Computed values

formula & symmetry & system & theory & remark & average volume per atom [A^3/atom] & measured \\
\hline
RhBiS & P2$_{1}$3 & - & PET-OMAD-S (machine-learned potential) & - & 19.0 & - \\
Ca$_{2}$Mg$_{2}$AsS$_{2}$Cl & Imm2 & - & hybrid DFT (HSE06) & - & 21.9 & - \\
Y$_{3}$SeS$_{2}$ & P$\bar{3}$m1 & - & r2SCAN+SOC & - & 22.0 & - \\
BaBe$_{2}$P$_{2}$ & I4/mmm & - & DFT (PBEsol) & - & 17.5 & - \\
SrScAu$_{2}$Ga$_{2}$ & P$\bar{3}$m1 & - & hybrid DFT (HSE06) & - & 21.9 & - \\
Li$_{2}$SnO$_{3}$ (lithium stannate) & Cmmm & uniaxially strained by +1.2% along [100] & DFT (PBEsol) & - & 10.5 & - \\
wolframite-type nickel molybdate & P2/c & uniaxially strained by +2.4% along [100] & DFT (r2SCAN) & not the ground state & 10.6 & - \\
Cs$_{2}$LiInCl$_{6}$ & Fm$\bar{3}$m & - & DFT (r2SCAN) & - & 27.5 & Cs2LiInCl6 (R-3m): volume = 28.02 Å³/atom (diffraction) \\
ScNbP$_{2}$ & R$\bar{3}$m & - & MACE-MPA-0 (machine-learned potential) & - & 16.9 & - \\
BaZn$_{3}$Ga & I4mm & - & OFR2 & - & 21.2 & - \\
CuSnF$_{6}$ & P$\bar{1}$ & uniaxially strained by -3% along [010] & DFT (PBEsol) & - & 13.3 & unstrained CuSnF6 (P-1): volume = 13.44 Å³/atom (diffraction) \\
LaScP$_{2}$ & P4/mmm & - & hybrid DFT (HSE06) & - & 23.6 & - \\
gamma-lithium metaborate & - & - & r2SCAN+D3(BJ)-ATM & - & 7.1 & LiBO2 (P21/c): volume = 9.26 Å³/atom (diffraction) \\
CaHg4S3Te2 & R3m & - & PET-MAD-S 1.6 (machine-learned potential) & - & 30.9 & - \\
YRhTe & F$\bar{4}$3m & -2.4% isotropic strain within the (111) plane & DFT (r2SCAN) & - & 22.3 & - \\
MgAg2SiTe4 & I-4 & - & r2SCAN+rVV10 & - & 30.8 & - \\
InSiS$_{3}$ & P$\bar{3}$1m & -0.5% isotropic strain within the (0001) plane & r2SCAN+D3(BJ) & - & 21.6 & - \\
In3PAs2 & Imm2 & - & PET-OMAD-S (machine-learned potential) & - & 27.3 & - \\
MoNi$_{2}$P$_{2}$ & P$\bar{3}$m1 & - & WC & - & 12.9 & - \\
ordered Ge$_{0.4}$Si$_{0.6}$ & R$\bar{3}$m & - & DFT (LDA) & - & 20.4 & - \\
CsCdBiBr6 & P312 & - & DFT (r2SCAN) & - & 42.0 & - \\
BaCa$_{2}$Mg & P4/mmm & - & DFT (r2SCAN) & - & 42.6 & - \\
Ta$_{2}$NbN$_{3}$ & P6$_{3}$/mmc & - & r2SCAN+SOC & - & 10.8 & - \\
TaPt$_{5}$ & Cmmm & at p = 2 GPa & EAM (force field) & - & 15.4 & - \\